Computed values

| Crystal | Space group | System | Method | Result | experiment |
|---|---|---|---|---|---|
| NiMn2V3(PO4)6 | R3, No. 146 | - | r²SCAN+U | modulus of elasticity in shear 57 GPa; Young's modulus (Y) 149 GPa | - |
| Sn4SbTe3 | I4/mmm, No. 139 | - | PBEsol | ω_log 9.0 meV; intrinsic London penetration depth 58 nm; intrinsic coherence length ξ0 432 nm; relative width of the superconducting gap distribution on the Fermi surface 59 %; electron–phonon coupling constant times mean square phonon energy 60 meV² | - |
| Sc2AsSe | R-3m, No. 166 | - | isotropic Eliashberg theory in r²SCAN | isotropic Eliashberg Tc 0.0 K | - |
| Ti2V2C3 | C2/m | - | r2SCAN | red-green coordinate a* minus yellow-blue coordinate b* -1.3 | - |
| Ti3NbC4 | R-3m | - | r²SCAN+rVV10 | maximum niobium-93 nuclear quadrupole resonance (NQR) line frequency 2.03 MHz | - |
| Zr4NiRu3 | Im-3m | gap: HSE06, wavelength: 365, period: 100, width: 30, height: 150 | Meep, on r²SCAN | wire-grid polarisation extinction ratio for 365 nm light 45.1 dB; transmission of the wire grid at 365 nm 61 % | - |
| AlHf3N4 | Pm-3m, No. 221 | - | r2SCAN | volume 11.2 Å^3/atom | - |
| YHf2N3 | P-3m1, No. 164 | - | r²SCAN, for the best-conducting or the mean polarisation | first plasmon energy Ep (best-conducting or mean polarisation) 2.85 eV | - |
| LaScZn4 | P6/mmm | - | isotropic Eliashberg theory in r²SCAN | Tc (iso. Eliashberg, r2SCAN) 1.0 K | - |
| NdMg4Ga2 | Cmmm, No. 65 | (041) face | r2SCAN | E_surf 0.96 J m⁻² | - |
| xenotime-type holmium(III) arsenate | - | - | r2SCAN | bulk modulus K 148 GPa | - |
| Fe4Al3Si | I4/mmm, No. 139 | (112) face | r2SCAN | E_surf 1.87 J m⁻² | - |
| barium metatantalate | Pbam, No. 55 | - | r2SCAN | lattice thermal conductivity κa at 300 K from r2SCAN BTE calculations 2.81 W/m·K; lattice thermal conductivity along the b axis at 300 K (BTE, r2SCAN) 2.22 W/m·K; c-axis phonon thermal conductivity κph at T = 300 K (Boltzmann transport equation, r²SCAN meta-GGA) 9.11 W/m·K; phonon mean free path at 50% cumulative lattice thermal conductivity at 300 K (BTE, r2SCAN) 8.2 nm; mean κ_lat at 300 K with no phonon–isotope scattering (r2SCAN phonon BTE) 4.73 W/m·K; four-phonon contribution to the total scattering rate of heat-carrying phonons at 300 K (BTE, r2SCAN) 5.9 % | - |
| CrB-type YGe | - | (010) face | r²SCAN+rVV10 | E_surf 1.19 J m⁻² | - |
| Heusler AgAuZn2 | - | - | r2SCAN | spin polarization P of the electric current (P < 0 for minority spin) 0.00 %; lowest intraband plasma frequency over all polarization directions 9.28 eV; plasma frequency maximized over polarization directions 9.28 eV; resistivity scaling figure of merit ρ0 × λ 8.5 10⁻¹⁶ Ω m²; ρ0λ along the optimal transport axis 8.5 10⁻¹⁶ Ω m²; ρ0λ along the worst transport axis 8.5 10⁻¹⁶ Ω m² | - |
| chalcopyrite silver thioaluminate | I-42d, No. 122 | (102) face | r²SCAN+rVV10 | E_surf 0.75 J m⁻² | - |
| Fe3V(PO4)4 | Pm, No. 6 | - | r²SCAN+U | volume 11.5 Å^3/atom | - |
| Nb4NiBi2 | I4/mcm, No. 140 | - | revTPSS | magnetization M 0.00 μB/atom | - |
| rhombohedral perovskite lanthanum gallium oxide | - | - | TASK | theoretical band gap Eg 5.37 eV | LaGaO3 (Pnma): band gap = 4.4 eV |
| hafnium(IV) oxide | P-3m1, No. 164 | - | DD-RSH-CAM with spin-orbit coupling | theoretical DD-RSH-CAM direct–fundamental gap difference Eg,dir − Eg 0.34 eV | - |
| LuInO3 | P63cm, No. 185 | - | Boltzmann equation in r²SCAN | proportion of κL due to wave-like phonon tunnelling at 300 K (Boltzmann equation, r2SCAN) 5.05 %; κL anisotropy (max/min) at 300 K from the r²SCAN phonon BTE 1.21; worst-direction phonon thermal conductivity kph at 300 K (Boltzmann transport, r2SCAN) 8.84 W/m·K; ⟨Γ/ω⟩ (phonon BTE, r2SCAN, 300 K) 2.06 %; avg. lattice thermal conductivity (LTC) at 300 K with the r2SCAN meta-GGA 9.46 W/m·K | - |
| Be2GeSiAs4 | I-4 | (110) surface | r2SCAN | E_surf 0.96 J m⁻² | - |
| Mg2NiO3 | C2/m, No. 12 | - | r²SCAN+U | formation energy -2.45 eV per atom | - |
| Fe3Ir5 | Cmmm, No. 65 | - | r2SCAN | volume 13.6 Å^3/atom | - |